According to PBEsol, Y at the La position (YLa) in tetragonal LaMnNP [#129] (1 of 8 replaced) has a lattice constant a of 3.749 Å, a lattice constant c of 8.156 Å, a mean distance from the doped site to its 5 nearest neighbours of 2.533 Å and a change in volume per atom of -1.162 %.

According to r2SCAN, CuAl2-type Ta₂Ni [#140] has a lattice constant a of 6.189 Å and a lattice constant c of 4.841 Å. As measured, it has a = 6.216, c = 4.872 Å (diffraction).

According to r2SCAN, orthorhombic CaPdP (calcium palladium phosphide) [#26] has a lattice constant a of 4.287 Å, a lattice constant b of 8.371 Å, a lattice constant c of 6.624 Å, a density of 4.959 g/cm³, a mean distance to the nearest neighbour of 2.546 Å and a mean distance from Ca to its 10 nearest neighbours of 3.093 Å.

At the HSE06 level, Cr at the Li position (CrLi) (3-fold site) in anticotunnite lithium oxide (1 of 32 replaced) shows a lattice constant a of 5.139 Å, a lattice constant b of 3.123 Å, a lattice constant c of 5.829 Å, a mean distance from the doped site to its 3 nearest neighbours of 2.177 Å and a change in volume per atom of 3.417 %.